BaMn2Bi2 (I4/mmm, tetragonal) (pressurized to 1.5 GPa) was studied in r2SCAN, where its magnetic moment per atom equals 0.00 μB/atom.
Li3Lu2ScPt3Sn3 (Imm2, orthorhombic) was studied in HSE06 (remark: doubtful), where its hole effective mass (harmonic mean over directions) equals 0.236 m₀.
strontium metavanadate (SrV2O6) (C2/m, monoclinic) ((010) biaxial strain, ε = +1.6%) was studied in PBEsol, where its cell volume per atom equals 13.2 A^3/atom. Experimentally, unstrained SrV2O6 (Pnma) has a volume of 12.49 Å³/atom (diffraction).
Within HSE06, V3Fe (Pm-3n) (remark: without LO-TO splitting) is found to have a highest Γ-point phonon frequency of 372 cm-1.